{"compound": "B2 zirconium cobalt", "method": "HSEsol", "formation energy [eV per atom]": -0.4, "measured": "formation enthalpy -71.6 kJ/mol, or -0.371 eV/atom (298 K, direct synthesis calorimetry)"}
{"compound": "skutterudite rhodium triarsenide", "method": "PBEsol, Reuss's bound at 300 K, on the crystal relaxed again in that", "B0 [GPa]": 127, "measured": "bulk modulus 130 GPa (skutterudite)"}